First-principles data

The (010) surface of Ba2Sr2ZrW3O6N6 [Cc] was studied in HSE06, as a correction to r2SCAN+rVV10, where its ionisation potential at the HSE06 level equals 1.66 eV and its E_vac − EC (HSE06) equals -0.11 eV. Within HSE06, as a correction to r2SCAN, the (010) surface of ZnHfTa2O8 [C2/c] (against: SiC) is found to have an ionisation potential at the HSE06 level of 8.41 eV and an E_vac − EC (HSE06) of 2.72 eV. Within HSE06, as a correction to r2SCAN+rVV10, a (10-1)-oriented LaAcN2 surface [No. 8] is found to have an ionisation potential at the HSE06 level of 2.77 eV and an E_vac − EC (HSE06) of 1.29 eV. The (111) surface of Pb2Hf2Ge11O30 [C2/m] was studied in HSE06, as a correction to r2SCAN+rVV10, where its ionisation potential at the HSE06 level equals 8.67 eV and its E_vac − E_CBM (HSE06, most stable face) equals 6.00 eV. Within HSE06, as a correction to r2SCAN+rVV10, the (101) surface of NaAgAl2Se4 [I-4] (against: water) (remark: from the mean of two faces 1.0 eV apart) is found to have an ionisation potential at the HSE06 level of 6.14 eV and an E_vac − EC (HSE06) of 3.30 eV. Within HSE06, as a correction to r2SCAN+rVV10, a (100)-oriented PbMgGa2O4(OH)4 surface [No. 2] is found to have an ionisation potential at the HSE06 level of 8.30 eV and an E_vac − E_CBM (HSE06, most stable face) of 4.74 eV. a (10-1)-oriented ordered Ba1.5Ca0.5AsF surface [No. 4] was studied in HSE06, as a correction to r2SCAN+rVV10 (remark: about 0.3 eV more on a face of like energy), where its ionisation potential at the HSE06 level equals 3.03 eV and its E_vac − E_CBM (HSE06, most stable face) equals 0.86 eV. a (001)-oriented Nb2Mo2O11 surface [No. 12] was studied in HSE06, as a correction to r2SCAN+rVV10, where its ionisation potential at the HSE06 level equals 9.38 eV and its E_vac − E_CBM (HSE06, most stable face) equals 6.22 eV. The (11-20) facet of MgGeO3 (magnesium metagermanate) [No. 161] (against: InP) was studied in HSE06, as a correction to r2SCAN, where its ionisation potential at the HSE06 level equals 8.99 eV and its E_vac − EC (HSE06) equals 4.39 eV. Within HSE06, as a correction to r2SCAN+rVV10, a (100)-oriented LiCu2TaS4 surface [No. 111] (against: water) is found to have an ionisation potential at the HSE06 level of 5.39 eV and an E_vac − EC (HSE06) of 2.53 eV. Within HSE06, as a correction to r2SCAN+rVV10, a (001)-oriented LiBaTeF surface [No. 129] (remark: a learned potential puts a cut that couldn't be used 0.08 J/m² lower) is found to have an ionisation potential at the HSE06 level of 3.73 eV and an E_vac − EC (HSE06) of 0.34 eV. Within HSE06, with the vacuum from r2SCAN+rVV10, the (0001) surface of SnI2 [P-3m1] is found to have an ionisation potential at the HSE06 level of 5.78 eV and an E_vac − E_CBM (HSE06, most stable face) of 3.60 eV. Experimentally, SnI2 (C2/m) has an ionisation energy of 5.64 eV (film, UPS). Within HSE06, as a correction to r2SCAN, a (211)-oriented pyrochlore yttrium hafnate surface (against: InP) is found to have an ionisation potential at the HSE06 level of 5.78 eV and an E_vac − EC (HSE06) of 0.99 eV. Within HSE06, as a correction to r2SCAN+rVV10, a (010)-oriented GaVI2Br surface [No. 63] (remark: about 0.6 eV less on a face of like energy; the crystal distorts in a learned potential) is found to have an ionisation potential at the HSE06 level of 6.16 eV and an E_vac − EC (HSE06) of 3.81 eV. The (001) facet of ScVO4 (scandium vanadate) [No. 2] was studied in HSE06, as a correction to r2SCAN+rVV10 (remark: about 0.3 eV more on a face of like energy), where its ionisation potential at the HSE06 level equals 8.17 eV and its E_vac − E_CBM (HSE06, most stable face) equals 4.39 eV. Within HSE06, as a correction to r2SCAN+rVV10, a (010)-oriented Li2CdSiSe4 surface [No. 31] (against: water) is found to have an ionisation potential at the HSE06 level of 6.27 eV and an E_vac − EC (HSE06) of 3.24 eV.